Computed values

crystal & space group & theory & result & expt. \\
\hline
Co$_2$HfSnO$_6$ & R3 & r2SCAN+U+rVV10 & site magnetic moment (max.) 2.59 μ_B & - \\
VO & P-6m2 & r2SCAN+U & volume per atom 9.8 Å³ per atom & VO (Fm-3m): volume = 8.74 Å³/atom (diffraction) \\